Calculated properties

MACE-MPA-0 (machine-learned potential) run on NaCl-type lanthanum monotelluride, biaxially strained by -1.5% in the (111) plane finished: energy relative to the unstrained cell = 2.381 meV/atom, mean in-plane stress, positive in tension = -0.741 GPa
DFT-PBEsol run on wurtzite boron phosphide, biaxially strained by +2% in the (0001) plane finished: lattice constant a = 3.243 Å, lattice constant c = 5.263 Å, density = 2.894 g/cm³, mean distance to the nearest neighbour = 1.979 Å, shortest distance from B to its first shell of neighbours = 1.979 Å, longest distance from B to its first shell of neighbours = 1.983 Å; vs experiment: unstrained BP (cubic, F-43m): density = 2.97 g/cm³
MS2 run on B4PAsSb2 (I-42m) (remark: doubtful) finished: electron effective mass = 0.33 electron masses
PET-MAD-S 1.6 (machine-learned potential) run on anti-NiAs-type niobium nitride, biaxially strained by +2.4% in the (0001) plane finished: energy relative to the unstrained cell = 23.60 meV/atom, mean in-plane stress, positive in tension = 14.21 GPa
modified Tersoff (force field) run on hexagonal diamond silicon finished: volume = 20.1 Å³ per atom; vs experiment: Si (Fd-3m): volume = 20.02 Å³/atom (diffraction)
GFN1-xTB (tight binding) run on zinc-blende aluminum phosphide, uniaxial strain ε = +2% along [111] finished: volume = 21.8 Å³ per atom
GW (G0W0@PBE) run on brucite MgH2O2 (P-3m1) finished: theoretical smallest direct gap = 7.615 eV
HSE06@PBE run on tetragonal strontium carbide finished: theoretical band gap = 2.91 eV
PET-OMat-S+D3(BJ) (machine-learned potential) run on CdCl2-type cadmium bromide (#166), +2.4% biaxial (0001) strain at constant perpendicular cell length finished: energy relative to the unstrained cell = 6.106 meV/atom, mean in-plane stress, positive in tension = 1.337 GPa
DFT-PBEsol run on ZrTa₂B₆ (#166) finished: density of states within about 0.4 eV of the Fermi level = 0.240 states/eV per atom, shear modulus (Hill average) = 227.5 GPa, Young's modulus (Hill average) = 543.5 GPa, highest zone-centre vibration of the computed cell = 803.8 cm⁻¹, Poisson's ratio (Hill average) = 0.195, longitudinal speed of sound in a polycrystal = 7.658 km/s
DFT (LDA) run on CuWMoAl (F-43m) finished: formation energy = 0.17 eV per atom
DFT-r2SCAN run on fcc platinum, shear strain of +1.2% between the [110] and [001] directions finished: electron-phonon coupling constant λ = 0.692, electrons' mean free path at 300 K = 5.083 nm; vs experiment: unstrained Pt (Fm-3m): electron–phonon coupling constant = 0.6 (empirical, from tunnelling, Tc and specific heat)